Computed values

When ordered Hf₀.₅Zr₀.₅O₂ (space group P2₁, monoclinic) is calculated with r2SCAN, the shear modulus G is 112 GPa and the Young modulus is 287 GPa. When TaW₂ (space group P4/mmm, tetragonal) is calculated with HSE06, intrinsic part, bands filled at 300 K, the spin Hall conductivity (HSE06) is -943 ħ/e S/cm and the unconventional spin Hall conductivity (HSE06, spin polarisation along the spin flow) is 81 ħ/e S/cm. When Ba₅Sr₂La₆Mg₁₆Au₁₈Te₁₃ (space group P4/mmm, tetragonal) (wavelength: 633, thickness: 10) is calculated with r2SCAN, the b* color value (+ yellow, − blue) is 24, the C*ab is 24, the solar absorptance of a flat surface is 38 %, the daylight transmittance at a film thickness of 10 nm is 56 %, the width of the hyperbolic energy window is 0.00 eV and the polarization-dependent reflectance difference (633 nm) is 4 points. We ran Boltzmann equation in r2SCAN on calcite-type GaBO₃ (temperature: 300, grain: 20) and found that its mean κ_lat at T = 300 K obtained by solving the phonon Boltzmann equation with r2SCAN force constants is 17.11 W/mK, its lowest principal lattice thermal conductivity at 300 K from the phonon Boltzmann equation with r2SCAN force constants is 16.91 W/mK, its max-to-min anisotropy ratio of the phonon thermal conductivity at 300 K from r²SCAN BTE calculations is 1.04, its mean ratio of phonon line width to phonon frequency at 300 K (DFT-BTE, r2SCAN) is 1.09 %, its ratio of coherence conductivity κc to total lattice thermal conductivity κL at 300 K (BTE with the r2SCAN functional) is 2.10 % and its direction-averaged κL (r2SCAN, 300 K, 20 nm grains) is 6.8 W/mK. We ran r2SCAN on a Ta₂Ru₄ZnSn(11-20) slab (space group R-3m, rhombohedral) and found that its surface formation energy is 2.51 J/m2. We ran r2SCAN on Ag₈SF₆ (space group R-3, rhombohedral) and found that its bulk modulus K is 72 GPa. When a Na₂Li₂Zn₁₅(01-12) slab (space group R-3m, rhombohedral) is calculated with r2SCAN, the work function is 3.79 eV. When MgBeSi₂P₄ (space group I-4, tetragonal) is calculated with r2SCAN, the atomic volume is 18.8 Å³/atom. We ran r2SCAN+rVV10 on Mg₂PtAuSnSb (space group R3m, rhombohedral) and found that its atomic volume is 21.3 Å³/atom. When BaPr₃Cu₄ (space group P-6m2, hexagonal) is calculated with r2SCAN+rVV10, the bulk modulus K is 34 GPa. We ran r2SCAN on Zr₃S₄ (space group R3m, rhombohedral) (NM calculation) and found that its ρ_calc is 4.70 g/cm3, its E_coh per atom is 5.83 eV atom⁻¹ and its density of states at the Fermi level is 0.932 per eV per atom. We ran spin-polarised G0W0 from r2SCAN+U (with r2SCAN+U's spin-orbit coupling added) on CuPd₃O₄ (space group Pmna, orthorhombic) (start: r²SCAN+U) and found that its energy of the lowest empty d state above the CBM (G0W0 on r2SCAN+U, with SOC) is 0.00 eV. When LiScMo₃O₈ (space group P6₃mc, hexagonal) is calculated with r2SCAN+U, the bulk modulus K is 172 GPa. We ran PBEsol, with HSE06's band energies on AgAl₂SbTe₂ (space group I-4m2, tetragonal) (carriers: holes) and found that its acoustic-phonon contribution to the hole resistivity, to the nearest 5% is 5 % and its valence-band DOS mass m*_DOS based on HSE06 band energies is 0.35 mₑ. We ran r2SCAN+D4 on MoSeS (space group P-6m2, hexagonal) and found that its atomic volume is 19.4 Å³/atom. We ran r2SCAN on the (20-21) surface of Co3Ir (space group P63/mmc) and found that its work function is 4.90 eV. When SnRe₂O₆ (space group P4₂/mnm, tetragonal) (NM calculation) is calculated with r2SCAN, the atomic volume is 11.3 Å³/atom. When ZnGaGeN₃ (space group P2₁, monoclinic) is calculated with HISS, the HISS-predicted energy gap is 3.80 eV and the offset of the lowest direct gap above the band gap calculated with HISS is 0.00 eV. Experiment gives ZnGaGeN3 (alloy, P63mc) a band gap of 3.03 eV (diffuse reflectance). When SrLaNiH5 (space group P21/m) is calculated with Meep, on r2SCAN with the gap of HSE06, the wire-grid polarizer extinction ratio at 193 nm is 29.2 dB and the wire-grid transmission for the passed polarisation at 193 nm is 28 %. We ran PBEsol on Dy₂HfRu₃ (space group P4/mmm, tetragonal) and found that its bulk modulus K is 154 GPa. We ran r2SCAN on BaAg₂SnSe₄ (space group I222, orthorhombic) and found that its E_form is -0.88 eV atom⁻¹. We ran Boltzmann equation in r2SCAN+U+rVV10 on MgNiO₂ (space group R-3m, rhombohedral) (temperature: 300) and found that its average frequency-normalised phonon broadening at 300 K from r2SCAN+U Boltzmann transport calculations is 0.98 % and its κC/(κP + κC) at T = 300 K (r2SCAN+U phonon BTE) is 0.88 %. We ran r2SCAN+rVV10 on a Tl₂MgTe₂(0001) slab (space group R-3m, rhombohedral) and found that its surface formation energy is 0.20 J/m2. When CaZnGaAs2 (space group R-3m) is calculated with r2SCAN, the atomic volume is 21.9 Å³/atom. When ScGaO₃ (space group I-4m2, tetragonal) is calculated with r2SCAN, the bulk modulus K is 187 GPa. We ran r2SCAN+rVV10 on Li6Cd5SnSb4 (space group P1) and found that its ρ_calc is 5.41 g/cm3, its energy relative to competing phases is 14 meV atom⁻¹ and its E_coh per atom is 2.36 eV atom⁻¹. We ran r2SCAN on LiY₄N₄ (space group I4/mmm, tetragonal) and found that its E_form is -1.66 eV atom⁻¹. When a KPdF₅(0 1 1) slab (space group P2₁2₁2₁, orthorhombic) is calculated with r2SCAN, the surface formation energy is 0.25 J/m2. When CaPtSi (space group P2₁3, cubic) is calculated with r2SCAN, for the best-conducting or the mean polarisation (remark: above a zero of ε1 at 0.50 eV that is too damped to count), the lowest plasmon energy (best-conducting or mean polarization) is 13.37 eV. When Ga₂GeAs₂ (space group R3m, rhombohedral) (temperature: 300) is calculated with r2SCAN, the r2SCAN Boltzmann-transport lattice thermal conductivity κl along the best-conducting direction at 300 K is 39.92 W/mK, the average lattice thermal conductivity κL at 300 K without isotope scattering (Boltzmann transport equation, r2SCAN) is 38.82 W/mK, the τ_4ph⁻¹/τ_tot⁻¹ for heat-carrying modes (r2SCAN-BTE, T = 300 K) is 9.7 %, the thermal-conductivity-weighted median phonon mean free path at 300 K from r2SCAN BTE calculations is 162.3 nm, the r2SCAN-BTE κl ∥ a at 300 K is 39.92 W/mK and the r2SCAN lattice thermal conductivity κL in the b direction at 300 K from the phonon Boltzmann equation is 39.92 W/mK. When HfMo₃O₈ (space group P3m1, trigonal) (temperature: 300) is calculated with Boltzmann equation in the hybrid HSE06, the κl,avg (HSE06, T = 300 K) is 14.2 W/mK, the LTC in the most thermally resistive direction at 300 K from the phonon Boltzmann equation at the HSE06 level is 11.18 W/mK, the max-to-min anisotropy ratio of the phonon thermal conductivity at 300 K from HSE06 BTE calculations is 1.41, the average phonon linewidth-to-frequency ratio at 300 K from the Boltzmann transport equation with HSE06 is 0.89 % and the off-diagonal share of the lattice thermal conductivity at 300 K in an HSE06 BTE calculation is 1.93 %. When ordered BaMg₀.₅Cd₁.₅As₂ (space group P-4m2, tetragonal) is calculated with HSE06+D3, the magnetic moment per atom is 0.00 μB/atom.